Simulation summary

We ran DFT-HSE06 on a cadmium-for-molybdenum substitution (CdMo) (4-fold site) in β′-MoO3 (1 out of 8) and found that its calculated HOMO-LUMO energy gap ΔEHL is 0.773 eV, its total magnetization of the cell is 4 μ_B and its highest spin moment of any atom is 1.161 μ_B.
When a zinc-for-tin substitution (ZnSn) in SnZr5Sb2 (#15) (1 out of 4) is calculated with DFT-HSE06, the density of electronic states g(E) within roughly 0.4 eV on either side of the Fermi level is 0.544 states/eV per atom.
When Pb2RbCsBr6 (#123) is calculated with DFT-HSE06, the calculated energy gap is 2.3 eV.
We ran r2SCAN+SOC on the Au2RhSc (100) surface (#139) (t_film = 9.7 Å) (remark: doubtful: it includes the strain energy of another functional's geometry) and found that its γ_surf is 1.8 J m⁻².
When a zinc-for-lithium substitution (ZnLi) in CuBa2LiP2 (#187) (1 out of 4) is calculated with DFT (LDA) (remark: doubtful), the total magnetization of the cell is 0.257 μ_B and the highest spin moment of any atom is 0.012 μ_B.
We ran DFT-r2SCAN on Ca4Sr4Si3Ge (#107) (remark: doubtful: the differences between the cells may be largely numerical noise or rounding) and found that its Voigt–Reuss–Hill shear modulus is 20.45 GPa and its VRH-averaged elastic modulus E is 51.19 GPa.
We ran DFT (LDA) on 6H-BaFeO3 (P63/mmc) (remark: doubtful: it includes the strain energy of another functional's geometry) and found that its formation energy from the elements is -2.6 eV per atom.
We ran HSEsol on Pb2SeTe (#160) and found that its calculated minimum direct energy gap is 1.734 eV. As measured, PbSe0.5Te0.5 (alloy, Fm-3m) has a band gap of 0.3 eV (300 K, optical gap).
When a neutral Al vacancy in La6Al2O (Fm-3m) (36-atom cell, from the pure elements) is calculated with MACE-MPA-0 (machine-learned potential), the defect formation energy is 2.0 eV.
When the neutral ruthenium vacancy (VRu) in AlRuCrHf (#216) (32-atom host supercell) is calculated with DFT-r2SCAN, the calculated widest band gap in the vicinity of the Fermi level is 0.238 eV and the calculated HOMO-LUMO energy gap ΔEHL is 0.238 eV.
We ran DFT-r2SCAN on the InP (100) surface (#136) (t_film = 7.2 Å) and found that its γ_surf is 0.5 J m⁻². Measurements on InP (F-43m) find a surface energy of 0.86 J/m² ((110) face, fracture surface energy).
We ran DFT-r2SCAN on Pt5SSe9 (#156) (remark: doubtful) and found that its density of electronic states g(E) within roughly 0.4 eV on either side of the Fermi level is 0.211 states/eV per atom.
When the (100) surface of MnAg3S4 (I-42m) (5.6 Å film) is calculated with DFT-PBEsol, the net spin moment is 0.2 μB per atom.
We ran HISS+SOC on the neutral platinum vacancy (VPt) in PtYSi (#62) (24-atom host supercell) and found that its density of electronic states g(E) within roughly 0.4 eV on either side of the Fermi level is 0.306 states/eV per atom.
We ran AM05 on a lead-for-germanium substitution (PbGe) in A15 Nb3Ge (#223) (1 out of 8) (remark: doubtful: it includes the strain energy of another functional's geometry) and found that its ΔE_sub is 1.7 eV.
We ran DFT-HSE06 on the (100) surface of W2NiP3 (C2/m) (18.2 Å film) and found that its calculated energy gap is 0.0 eV.